Calculated properties

rubidium potassium tin oxide RbKSn2O3 (R-3m), (0001) biaxial strain, ε = +1% by GGA-PBEsol → cell parameter a 6.156 Å, lattice parameter c 14.34 Å, density 4.340 g/cc, mean nearest-neighbor separation 2.338 Å, minimum distance from O to its nearest neighbors 2.062 Å, longest O bond length in the first coordination shell 2.062 Å
h-MgO (P63/mmc), at 16 GPa by SevenNet-0 (machine-learned potential) (remark: without LO-TO splitting) → top zone-centre optical mode 607 1/cm [measured: MgO (rocksalt, Fm-3m) at ambient pressure: highest zone-centre phonon = 396 cm⁻¹ (single crystal, 300 K, infrared spectroscopic ellipsometry)]